Benchmark for CuC3N3H5SBr (P21/c)

Volume
- experiment: 12.52 Å³/atom (100 K, diffraction)
- calculated, r2SCAN+rVV10: 12.2 Å³/atom